First-principles data

At the HSE06 hybrid DFT level, Al2SSe2 in #8 (cell parameters taken from Ga2SSe2) shows a theoretical Eg (direct) of 2.298 eV. According to vdW-DF-C09, RuCu2Al in F-43m has a volume of 13 A^3/atom. According to DFT (PBEsol), ordered Cd0.4Hg0.4Zn0.2Te in #44 has a lowest ω_opt(Γ) (< 0 if imaginary) of 20.23 cm⁻¹, an average κL at 300 K of 1.605 W m-1 K-1 and a lattice thermal conductivity (κxx + κyy + κzz)/3 at 300 K with one isotope per element of 1.616 W m-1 K-1. At the DFT (PBEsol) level, La2IrTe in R-3m shows a density of states within about 0.2 eV of the Fermi energy of 0.606 states/eV per atom, an average vF of 4.479 10⁵ m/s, a G_VRH of 30.70 GPa, a Young's modulus (Voigt–Reuss–Hill average) of 80.46 GPa, an elastic constant C11 of 111.4 GPa and an elastic constant C12 of 45.48 GPa. According to r2SCAN meta-GGA, ZnLi2SiS4 in #31 has a volumetric mass density of 2.534 g/cm3, a ⟨dNN⟩ of 2.217 Å, a unit cell dimension a of 7.330 Å, a cell parameter along the b axis of 6.804 Å, a c of 6.190 Å and a mean bond length between the Li site and its 4 nearest neighbours of 2.415 Å. According to r2SCAN meta-GGA, InAl2BP4 in #160 (at 16 GPa) has a volume of 17 A^3/atom. According to MS-B86bl, Ir5Si in #65 has a density of states within about 0.2 eV of the Fermi energy of 0.798 states/eV per atom. According to HSE06 hybrid DFT, LuBi2O4Cl in #123 has a theoretical energy gap of 2.5 eV. According to PET-OMat-S (machine-learned potential), BaZnCu in #187 has a volume of 27 A^3/atom. At the r2SCAN meta-GGA level, CoNi5 in #123 (under uniaxial strain of +0.8% in the [110] direction) (remark: without LO-TO splitting) shows a highest-frequency Γ mode without LO–TO splitting of 295 cm⁻¹. According to WC, Pd2In3 in #164 has a formation energy from the elements of -0.5 eV atom⁻¹. When Pd2In3 (P-3m1) is measured, the formation enthalpy is -285 kJ/mol (300 K, high-temperature direct drop calorimetry). According to DFT (PBEsol), γ-MoC has a lowest ω_opt(Γ) (< 0 if imaginary) of 547.4 cm⁻¹. At the BEEF-vdW level, RbNaZnS2 in #15 shows a reciprocal of the direction-averaged inverse hole effective mass of 0.977 m₀. According to DFT (PBEsol), Rb2Pd3Se4 in #69 has an elastic Debye temperature θD of 138.6 K. In experiments on Rb2Pd3Se4 (orthorhombic Fddd, layered kagome), the Debye temperature is 143 K (calorimetric, thermal-relaxation calorimetry). According to DFT-LDA, CdAl4As4S in #160 ((10-10) biaxial strain, ε = -0.5%) has a theoretical energy gap of 1.4 eV. According to HSE06 hybrid DFT, Ag2CdGeS3Se in #8 (remark: without LO-TO splitting) has a highest-frequency Γ mode without LO–TO splitting of 375 cm⁻¹. According to DFT (PBEsol), ordered Sr0.25Ca0.75Te in #65 has a formation energy from the elements of -1.7 eV atom⁻¹. According to rev-vdW-DF2, PbCl3 in #225 (remark: doubtful: it includes the strain energy of another functional's geometry) has a formation energy from the elements of -0.8 eV atom⁻¹. According to HSE06 hybrid DFT, ordered CsSnBr0.5Cl2.5 in #8 has a theoretical energy gap of 3.4 eV. At the DFT (PBEsol) level, CaAg2GeS4 in #23 (under uniaxial strain of -0.75% in the [100] direction) (remark: doubtful: the gap is so narrow that the bands may be crossed or inverted) shows a theoretical Eg (direct) of 0.240 eV. According to HSE06 hybrid DFT, Rb2CsKAg4S4 in C2/m (-1% biaxial strain in the (100) plane) (remark: without LO-TO splitting) has a highest-frequency Γ mode without LO–TO splitting of 282 cm⁻¹. At the MACE-MPA-0 (machine-learned potential) level, Sr3ZnAl3Si2 in P-62m shows a volume of 23 A^3/atom. According to DFT (PBEsol), Sr2Ca2Bi2S in I4/mmm (-4.5% uniaxial strain along [001], other dimensions held) has an E_strained − E_unstrained of 20.48 meV atom⁻¹ and a tension-positive uniaxial stress of -4.746 GPa. At the DFT (PBEsol) level, ordered RbNa0.5Li0.5Se in #115 shows a formation energy from the elements of -1.1 eV atom⁻¹. At the BEEF-vdW level, NiPt3Al8 in #221 shows a density of states within about 0.4 eV of the Fermi energy of 0.414 states/eV per atom, a G_VRH of 39.63 GPa, a Young's modulus (Voigt–Reuss–Hill average) of 107.2 GPa, a Γ-point frequency of the computational cell's topmost phonon branch of 321.0 cm⁻¹, a mixing energy relative to PtAl2 and NiAl2 in the Fm-3m structure of 2.880 meV atom⁻¹ and a ν (Hill average) of 0.352. According to DFT (PBEsol), PoAlGaO4 in #119 has a lowest ω_opt(Γ) (< 0 if imaginary) of 40.15 cm⁻¹. At the SevenNet-0 (machine-learned potential) level, IrPS in #198 (under uniaxial strain of +2.4% in the [001] direction) shows an E_strained − E_unstrained of 4.065 meV atom⁻¹ and a tension-positive uniaxial stress of 3.550 GPa. At the r2SCAN meta-GGA level, Ti2CuAl3 in Cmmm shows a density of states within about 0.2 eV of the Fermi energy of 0.493 states/eV per atom, a polarization-averaged intraband plasma energy of 3.588 eV and a direction-averaged ρλ of 17.05 10⁻¹⁶ Ω m². According to DFT-LDA, Ga3SbAs2 in #119 has a volume of 24 A^3/atom. At the PET-OMat-S (machine-learned potential) level, MgAlIn2 in #22 shows a volume of 23 A^3/atom. At the G0W0+BSE level, NaLa2NbO6 in #146 (remark: doubtful) shows an Eb^exc of the direct-exciton ground state of 1.072 eV, an energy of the first bright exciton of 5.070 eV and a BSE refractive index at 589 nm of 2.106. At the r2SCAN meta-GGA level, Ga4N2PAs in #121 shows a unit cell dimension a of 5.044 Å, a c of 10.02 Å, a volumetric mass density of 5.379 g/cm3, a ⟨dNN⟩ of 2.120 Å and an average distance from Ga to its 4 nearest neighbors of 2.188 Å.